formula  symmetry  case  theory  remark  result  expt.
ordered ZnIn0.5Al1.5O4  Cm  -  DFT-PBE  -  lattice constant a 17.25 Å; lattice constant b 3.179 Å; lattice constant c 5.543 Å; density 5.000 g/cm³; mean distance to the nearest neighbour 1.929 Å; β of the conventional cell 96.53 °  -
LiNbO3-type NiO3Pb  -  -  PBE+U  -  energy of formation -1.29 eV per atom  -
gallium aluminum phosphide Ga2AlP3  I-4m2  ε_biax = +1.5% in the (001) plane  HSE06@PBE  -  computed smallest direct gap 2.259 eV  -
cesium silver antimony chloride double perovskite  -  -  DFT-PBEsol  -  computed smallest direct gap 2.254 eV  -
AlGa3O6  R3  +1.6% biaxial strain in the (10-10) plane, other dimensions held  HSE06@PBE  -  computed band gap 4.68 eV  Al0.5Ga1.5O3 (alloy, monoclinic beta, C2/m): band gap 5.15 eV (film, XPS energy loss onset)
AsB3N2  Cm  -  GFN1-xTB (tight binding)  without LO-TO splitting  top optical phonon 1123 cm⁻¹  -
WSe3 (tungsten triselenide)  P-421m  -  PET-MAD-S 1.6 (machine-learned potential)  without LO-TO splitting  top optical phonon 357 cm⁻¹  -
lutetium gallium aluminum oxide LuGa2AlO6  R3  in the ScGa2AlO6 lattice  DFT-PBE  doubtful  hole mass (harmonic mean over directions) 2.371 m_e  -
Te4Se5  P1  P1 order with 89% unlike pairs  DFT-PBEsol  -  energy of formation -0.01 eV per atom  -
lithium tin carbide Li2Sn2C3  R3m  at 6 GPa  DFT-PBE  -  density of states within about 0.2 eV of the Fermi level 0.309 states/eV per atom  -
titanium palladium nickel silicide TiPdNi2Si4  Pm  -  DFT-PBEsol  -  density of states within about 0.2 eV of the Fermi level 0.480 states/eV per atom  -
SrTiO3 (STO)  Imma  (001) biaxial strain, ε∥ = -2.4%, ε⊥ = 0  DFT-PBE  -  mean electron mass 0.62 electron masses  SrTiO3 (phase not stated): electron mass 4.9 m_e (5.3e+20 carriers per cm³, 4.2 K, density-of-states, all ellipsoids, n-type hydrogen-reduced, magnetic susceptibility)
CMg2Na2S  P4mm  -  DFT-PBEsol  -  volume 18.0 Å³ per atom  -
Pd (palladium)  Fm-3m  -  DFT-PBE  -  density of states within about 0.2 eV of the Fermi level 2.227 states/eV per atom; mean Fermi velocity 2.758 10⁵ m/s  -
zirconium lead sulfide ZrPbS  P4/nmm  -  optB88-vdW  doubtful  density of states at the Fermi level 0.371 states/eV per atom  -
Fe-Co-Pt compound FeCo2Pt  Fm-3m  -  PET-OMat-S (machine-learned potential)  doubtful: the cell is unstable against strain in DFT  elastic constant C11 152.2 GPa; elastic constant C12 195.0 GPa; elastic constant C44 85.81 GPa  -
Na-In compound NaIn3  Pm-3m  -  PET-MAD-S 1.6 (machine-learned potential)  -  shear modulus (Hill average) 14.29 GPa; Young's modulus (Hill average) 37.30 GPa; elastic constant C11 48.15 GPa; elastic constant C12 23.74 GPa; elastic constant C44 15.88 GPa; Poisson's ratio (Hill average) 0.305  -
AlAsO4  I-4  -  GW (G₀W₀@PBE)  -  computed smallest direct gap 7.699 eV  -
manganese iron phosphide MnFeP2  Pmn21  shear strain of +6.75% between the [001] and [100] directions  DFT-PBEsol  -  density of states within about 0.2 eV of the Fermi level 0.629 states/eV per atom; spin polarisation near the Fermi level -49.74 %; largest spin moment on one atom 0.734 μB; energy relative to the unstrained cell 25.00 meV/atom; shear stress 10.60 GPa  -
cubic SrRuO3  Pm-3m  -  DFT (r2SCAN)  doubtful  net moment 0.42 μB per atom  SrRuO3 (GdFeO3-type orthorhombic perovskite, Pnma): saturation moment per atom 0.32 μB (approximate)
molybdenum tin sulfide MoSnS4  P2/m  -  rVV10  -  lowest optical phonon at the zone centre (negative if imaginary) -82.83 cm⁻¹  -
MoS2 (molybdenum disulphide)  -  ultrathin sheet, in-plane εxx = εyy = -1.2%  HSE06@PBE  -  computed band gap 2.40 eV  -
Sr2Si (distrontium silicide)  Pnma  -  DFT-PBEsol  -  computed smallest direct gap 0.252 eV  -
titanium chromium boride Ti2CrB2  P4/mbm  -  PET-OMat-S (machine-learned potential)  -  bulk modulus 215 GPa  -